Calculated properties

Sr₁₃Nb₄O₂₃ [C2, #5]
functional: r2SCAN
ρ: 5.05 g/cc
decomposition energy (negative if stable): 40 meV/atom
atomisation energy per atom: 5.96 eV per atom

SiO2 [R-3c]
functional: r2SCAN
cell volume per atom: 10.5 Å³ per atom
lab value: SiO2 (P3121): volume 12.58 Å³/atom (diffraction)

NbCu₃Po₄ [P4̄3m, #215]
functional: r2SCAN+rVV10
G-modulus: 22 GPa
Young's modulus E: 54 GPa

(201̄) Zn₂₃N₁₆ surface [P1, #1]
functional: r2SCAN
surface energy per unit area: 1.04 J/m²

(100) CuNbF₈ surface [P2₁/c, #14]
functional: HSE06, with the vacuum from r2SCAN+rVV10
ionisation potential at the HSE06 level: 11.84 eV
HSE06 electron affinity of the most stable surface: 7.99 eV

(101̄1) Ba₆PdCu surface [P3̄1c, #163]
functional: r2SCAN
surface energy per unit area: 0.42 J/m²

SrAg2SiSe4 [I222]
functional: HSE06 with spin-orbit coupling
ΔEg (smallest vertical gap minus band gap, HSE06 with SOC): 0.37 eV
HSE06 band gap reduction due to spin-orbit coupling: 0.00 eV

Zr₃NiPt₂ [Cmcm, #63]
functional: r2SCAN
ρ: 10.91 g/cc
decomposition energy (negative if stable): 16 meV/atom
atomisation energy per atom: 6.45 eV per atom
DOS at the Fermi level: 0.41 per eV per atom